Simulation summary

Crystal  Symmetry  System  Method  Result  experimental value
Lu₂RuAl₃ (11-20) surface  P6₃/mmc  -  r2SCAN  work function 3.84 eV  -
KLi₃In₄Te₈  P-4  -  the study of doping limits (r2SCAN+rVV10, against HSE06's band edges)  n-type doping limit below the conduction band minimum 1.30 eV  -
Ag2PbSe3  Cc  -  r2SCAN  K0 40 GPa  -
MgTiTeO₆  P321  -  NEVPT2  Ni²⁺ ³T_2 absorption band energy 1.04 eV; ³T1(F) crystal-field transition energy of divalent nickel 1.77 eV; Ni²⁺ ³A_2 → ³T_1(P) transition energy 3.37 eV  -
As₇Cl₃  P-3  -  r2SCAN+rVV10  cell volume per atom 26.9 Å³/atom  -
Pd₃Cu₂Au₄Sn (001) surface  Pmmm  -  r2SCAN+rVV10  surface formation energy 1.45 J/m2  -
Ni₅Ge₄Si  P2₁/c  -  r2SCAN  cell volume per atom 13.0 Å³/atom  -
Li₉MgIrPd₇In₆ (10-2) surface  P2  -  r2SCAN  adsorption energy of intact CH₄ (r²SCAN) -0.11 eV  -
C32H34BO4N  P1  -  r2SCAN+D4  total magnetic moment per atom 0.00 μB per atom  -
Hf12Ga4Sn5B12  P31m  -  r2SCAN  K0 150 GPa  -
Hg4Cd30Te  P3  -  r2SCAN+rVV10  cell volume per atom 22.6 Å³/atom  -
Ti₃Cu₂ZnAl₆  P4/mmm  -  r2SCAN+rVV10  K0 126 GPa  -
LaCuS2  P21/c  neutral S vacancy  r2SCAN  ΔM_tot per vacancy 0.00 μB  -
tricalcium silicate  P6₃mc  -  r2SCAN  position of the hole polaron level relative to the valence band edge 1.91 eV; hole self-trapping energy 0.78 eV  -
BaCu₆Al₅  I-42d  face: (1 0 1)  r2SCAN  surface energy of the most stable (101) termination 0.79 J/m2; electron work function ϕ of the (101) facet in its energetically favoured termination 2.96 eV  -
Y₃Ge₈  Immm  -  r2SCAN  shear modulus μ 50 GPa; modulus of elasticity in tension 124 GPa  -
Hg₅Cd₅Te₂S₈  P2₁  -  r2SCAN+rVV10  heat of formation -0.47 eV per atom  -
Sc3Nb3Os8Sn2  Pm-3m  (321) surface  r2SCAN+rVV10  surface formation energy 2.95 J/m2  -
BeSi₁₂N₁₆  P1  -  r2SCAN  calculated density 3.22 g/cc; energy of cohesion 5.83 eV per atom  -
CuTh₂Nb₃O₁₂  C2/c  -  HSE06  calculated bandgap 2.67 eV  -
YAl4N5  P63mc  -  r2SCAN  total magnetic moment per atom 0.00 μB per atom  -
Cr₃Ge₂O₇Cl₃  R3m  -  r2SCAN+U+rVV10  cell volume per atom 15.0 Å³/atom  -
C15 NdIr₂  -  -  r2SCAN  cell volume per atom 18.6 Å³/atom  volume 18.33 Å³/atom (diffraction)
TiSi5O12  C2  interstitial H  derived from HSE06, and from the study of a defect (r2SCAN, against HSE06's band edges)  ΔEf(H⁺) for EF at the donor level of hydrogen 2.24 eV  -
TiW3  Immm  (015) surface  r2SCAN  surface formation energy 3.42 J/m2  -
Ba₃Hf₅O₁₃  I-4m2  -  r2SCAN  heat of formation -3.65 eV per atom  -
gallium(III) oxide  Pbcn  -  r2SCAN  total magnetic moment per atom 0.00 μB per atom  -
MnCoB8  P2/m  -  r2SCAN  calculated density 4.62 g/cc; energy relative to competing phases 47 meV/atom; energy of cohesion 5.88 eV per atom; DOS(EF) 0.20 per eV per atom  -
Si15O8N14  Cmc21  -  r2SCAN  total magnetic moment per atom 0.00 μB per atom  -
Sc₂Hf₃ZrC₃N₃  Pmma  -  r2SCAN  total magnetic moment per atom 0.00 μB per atom  -
K3Sr5Ge4Ta4O24  R-3m  -  r2SCAN  total magnetic moment per atom 0.00 μB per atom  -
Zr₃TlC₂  P6₃/mmc  -  r2SCAN  shear modulus μ 97 GPa; modulus of elasticity in tension 239 GPa  -